Simulation summary

GeZn3O4 [P3m1]
functional: MACE-MPA-0 (machine-learned potential)
mean atomic volume: 14 Å³/atom

GaB5N5P [P3m1]
functional: PET-OMat-S (machine-learned potential)
mean atomic volume: 8 Å³/atom

SnSiGe2 [P-4m2], under biaxial strain of -1% in the (001) plane
functional: RPBE
mean atomic volume: 26 Å³/atom

Ag2CO3 [P21/m]
functional: WC
mean atomic volume: 12 Å³/atom
observed: volume = 12.57 Å³/atom (diffraction)

rhombohedral Bi, under biaxial strain of -1.5% in the (0001) plane
functional: PET-OMat-S (machine-learned potential)
mean atomic volume: 36 Å³/atom
observed: unstrained Bi (R-3m): volume = 35.38 Å³/atom (diffraction)

cobalt nickel oxide (CoNiO2) [R-3m]
functional: PBE
mean atomic volume: 9 Å³/atom

In3AsSb2 [I-4m2]
functional: r2SCAN+D3(BJ)
mean atomic volume: 32 Å³/atom

WMoS2Se2 [P-6m2], under biaxial strain of -3% in the (0001) plane
functional: GFN1-xTB (tight binding)
mean atomic volume: 17 Å³/atom

hafnium zirconium vanadium selenide (HfZr2VSe8) [Amm2]
functional: PBEsol
mean atomic volume: 25 Å³/atom

bismuth scandium oxide (BiScO3) [R3m]
functional: LDA
mean atomic volume: 14 Å³/atom
observed: BiScO3 (C2): volume = 13.73 Å³/atom (diffraction)

zinc-blende SiGe [F-43m]
functional: PBEsol
mean atomic volume: 21 Å³/atom

cesium rubidium indium fluoride (Cs2RbInF6) [Fm-3m]
functional: r²SCAN
mean atomic volume: 21 Å³/atom